compound & symmetry & system & theory & remark & calculated lowest direct bandgap [eV] & measured \\
\hline
Mg$_2$SnZn$_3$S$_3$Se$_3$(10$\bar{1}$0) surface & P31m, No. 157 & 12.1 Å film & HSE06@PBE & - & 2.163 & - \\
GaAl4Sb5 & Imm2 & (100) surface, 8.7 Å film & AM05 & - & 0.819 & Al0.8Ga0.2Sb (alloy, F-43m): band gap = 1.49 eV (300 K, cast ingot, p-type 8.6e17 to 2.8e18 cm-3, optical) \\
layered alpha-lithium aluminate(11$\bar{2}$0) surface & - & 4.2 Å film & HSE06@PBE & - & 4.147 & - \\
rhombohedral antimony triiodide & - & 2D sheet, 1 layer & HSE06@PBE & - & 2.991 & bulk SbI3 (R-3): band gap = 2.3 eV \\
4H-silicon carbide & P6$_3$mc, No. 186 & - & DFT-PBEsol & - & 3.235 & SiC (3C, F-43m): smallest direct gap = 6.0 eV (298 K) \\
tungsten sulfoselenide & C2/m, No. 12 & 2D sheet, 3 layers & HSE06@PBE & - & 2.015 & WSeS (alloy, P63/mmc): optical gap = 1.77 eV (1 layer, micro-photoluminescence peak) \\
GaAl$_2$P$_2$N(100) surface & Imm2, No. 44 & 3.6 Å film & PBE0@PBE & - & 2.882 & - \\
alpha-gallium nitride(10$\bar{1}$0) surface & - & 8.4 Å film & HSE06@PBE & - & 2.692 & bulk GaN (P63mc): band gap = 3.34 eV \\
HfO2 & Pca21 & - & rSCAN & - & 5.154 & HfO2 (phase not stated): smallest direct gap = 5.9 eV \\
FeAsS & P21/c & (001) surface, 5.3 Å film & DFT-PBEsol & doubtful: the gap is so narrow that the bands may be crossed or inverted & 0.030 & bulk FeAsS (P21/c): band gap = 0.78 eV \\
Cs5Sr2Sb3 & I4/mmm & (100) surface, 11.7 Å film & AM05 & - & 0.642 & - \\
rock salt barium telluride(110) surface & - & 9.8 Å film & DFT-HSE06 & - & 2.505 & - \\
zirconium germanate & - & (001)-oriented film, about 11 Å thick, with Se for the outermost O & DFT-PBE & - & 0.748 & - \\
clausthalite (lead selenide) & - & (001)-oriented surface, 15.4 Å film & DFT-PBE & - & 0.748 & bulk PbSe (rocksalt, Fm-3m): smallest direct gap = 0.29 eV (300 K, direct) \\
SiGe$_3$(010) surface & Imm2, No. 44 & 13.1 Å film, hydrogen-capped & DFT-HSE06 & - & 1.064 & - \\
tungsten disulfide & P6$_3$/mmc, No. 194 & 2D sheet, 2 layers & rVV10 & - & 1.903 & bulk WS2 (P63/mmc): smallest direct gap = 2.0 eV (300 K, A exciton transition energy, exciton binding not added) \\
InTe & C2/m & (010) surface, 4.4 Å film & DFT-PBEsol & - & 0.952 & bulk InTe (I4/mcm): band gap = 0.22 eV (polycrystal, optical absorption) \\
tetradymite-type Sb2SeTe2 & R-3m & sheet, 2 layers & PBE+D3 & - & 0.469 & bulk Sb2SeTe2 (R-3m): band gap = 0.34 eV (296 K, optical transmission) \\
InAlPAs & R3m, No. 160 & - & WC & - & 1.297 & - \\
InSb & - & (110) film, about 9 Å thick, with As for the outermost Sb & PBE0@PBE & - & 1.790 & - \\
cubic barium chloride(111) surface & - & 8.5 Å film & DFT (LDA) & - & 5.190 & - \\
GaAlAs2 & Pmn21 & (110) surface, 3.6 Å film & HSE06@PBE & - & 0.702 & - \\
lithium metatitanate(010) surface & C2/c, No. 15 & 12.8 Å film & DFT-PBEsol & - & 1.928 & - \\
Bi$_4$Te$_2$Se & R$\bar{3}$m, No. 166 & - & DFT-PBE & doubtful: the gap is so narrow that the bands may be crossed or inverted & 0.059 & - \\
monoclinic indium monoselenide & C2/m, No. 12 & 2D sheet, 2 layers & HSE06@PBE & - & 2.305 & bulk InSe (rhombohedral, R3m): smallest direct gap = 1.35 eV \\
rock-salt NaCl & Fm-3m & (110) surface, 4.0 Å film & DFT-PBE & - & 4.491 & bulk NaCl (rock-salt, Fm-3m): band gap = 8.5 eV (approximate) \\
tetragonal rutile tin dioxide(110) surface & - & 10.1 Å film & HSE06@PBE & - & 2.333 & bulk SnO2 (P42/mnm): band gap = 3.5 eV (approximate) \\
tantalum pentoxide & Pmmn, No. 59 & - & PBE0@PBE & - & 5.278 & Ta2O5 (Amm2): band gap = 4.0 eV (powder, diffuse reflectance) \\
SnGeS$_2$(010) surface & Cm, No. 8 & 3.9 Å film & revPBE & - & 1.595 & - \\
GaAl$_2$N$_3$ & P$\bar{3}$m1, No. 164 & - & GLLB-SC & - & 5.861 & GaAl2N3 (alloy, P63mc): band gap = 4.87 eV (film, optical transmittance and reflectance) \\
Rh2O3(II)-type indium oxide(100) surface & - & 8.0 Å film & vdW-DF-C09 & - & 1.209 & bulk In2O3 (Ia-3): band gap = 2.7 eV \\
Ba$_2$Te$_3$(110) surface & I4$_1$md, No. 109 & 7.0 Å film & optB88-vdW & - & 0.735 & - \\